Computed values

Calculations on ZrGdO4 [C2/m] with r²SCAN yield a mean atomic volume of 12.7 Å^3/atom. Calculations on GaNbO4 [I41/a] with r²SCAN yield a mean atomic volume of 10.0 Å^3/atom. Experimentally, GaNbO4 (C2) has a volume of 12.59 Å³/atom (diffraction). Calculations on GeRu$_2$O$_7$ [C222$_1$, no. 20] with r2SCAN+rVV10 yield a mean atomic volume of 10.1 Å^3/atom. Calculations on Ti2WCo9 [P-3m1] with r²SCAN yield a mean atomic volume of 11.4 Å^3/atom.